At the r²SCAN+rVV10 level, cubic BaMg3HgTe5 (space group P2_13) shows a volume of 34.8 Å³ per atom.
At the r2SCAN meta-GGA level, LiGeNbO5 (space group Pnma) shows a shear modulus of 51 GPa and a Young's modulus of 131 GPa.
According to r²SCAN+rVV10, orthorhombic Ba3Pd2Te (space group Pmmn) has an energy of formation of -1.00 eV per atom.
According to r2SCAN meta-GGA, triclinic Cu2Te2Se (space group P-1) has a volume of 24.4 Å³ per atom.
According to derived from HSE06, and from the study of self-trapping (r²SCAN, with the carrier's self-interaction removed), with any spin-orbit correction, cubic K8Na3GaAl4F24 (space group Pm-3m) has a calculated band gap, with any spin-orbit shift, less the depth of the self-trapped hole's level of 1.45 eV.
According to r2SCAN meta-GGA, cubic ScCu4Ag (space group F-43m) has a volume of 13.9 Å³ per atom.
According to r2SCAN meta-GGA, the (001) face of tetragonal ScGa3Al2 (space group P-4m2) has a work function of 4.19 eV.
According to r²SCANh, triclinic InTi7NbSi15O48 (space group P1) has an energy of formation of -3.05 eV per atom.
At the r²SCAN+rVV10 level, ZrSiBi (space group P4/nmm) shows a net moment of 0.00 μB per atom.
According to HSE06 hybrid DFT, tetragonal UAl2Si (space group P4/mmm) has a calculated band gap of 0.00 eV.
According to LDA against the same mixture relaxed again, CuMo2N3 (space group P-6m2) (compare: mixture) has an energy in LDA above the mixture of its competing phases of 7 meV per atom.
At the r2SCAN meta-GGA level, rhombohedral Ta9Pt2C8 (space group R-3m) shows a calculated band gap of 0.00 eV.
According to r²SCAN+rVV10, the (001) face of anti-Ruddlesden-Popper Sr4Sb2O has an ionization potential of 3.49 eV.
According to r2SCAN meta-GGA, orthorhombic TlHfO(AsO4) (space group Pna2_1) has a volume of 16.5 Å³ per atom.
At the r²SCAN+rVV10 level, monoclinic Cu2NS4 (space group P2/m) shows an exfoliation energy of 6.9 meV/Å².
According to r2SCAN meta-GGA, hexagonal Re4C2N (space group P6_3/mmc) (rich: C) has a surface energy of the lowest termination of the easiest face at the C-rich limit of 0.00 J/m² and a work function of the lowest termination of the easiest face at the C-rich limit of 7.36 eV.
According to r2SCAN meta-GGA, triclinic Cs4BeAl3Ti3O12(AsO4) (space group P1) has an energy of formation of -2.81 eV per atom.
At the r²SCAN+D4 level, rhombohedral Sb8Te3 (space group R-3m) shows a density of 6.08 g/cm³, an energy above competing phases of 32 meV/atom and a states at Fermi level of 0.08 per eV per atom.
At the r²SCAN+rVV10 level, Rb2NaLiCa4I12 (space group C2/m) shows a volume of 42.1 Å³ per atom.
At the r2SCAN meta-GGA level, orthorhombic Li3Sr2CuSi2O8 (space group P2_12_12) shows a net moment of 0.00 μB per atom.
At the r2SCAN meta-GGA level, InNbO4 (space group P2/c) shows a volume of 12.1 Å³ per atom. Experimentally, InNbO4 (P2/c) has a volume of 11.96 Å³/atom (diffraction).
At the r²SCAN+rVV10 level, orthorhombic NaLiSnTe2 (space group Pnma) shows an energy of formation of -0.75 eV per atom.
At the r2SCAN meta-GGA level, BaLaZr3Os2SnS (space group P4/nmm) shows an energy above competing phases of 16 meV/atom, a cohesive energy of 6.09 eV/atom and a states at Fermi level of 0.37 per eV per atom.
At the r2SCAN meta-GGA level, orthorhombic NaCaPO4 (space group Pnma) shows a volume of 12.6 Å³ per atom. Experimentally, NaCaPO4 (Pna21) has a volume of 12.04 Å³/atom (diffraction).